{"formula": "Li2MnF6", "sg": "P-3m1", "xc": "PBEsol", "volume [Å³ per atom]": 10, "lab value": "volume = 10.44 Å³/atom (diffraction)"}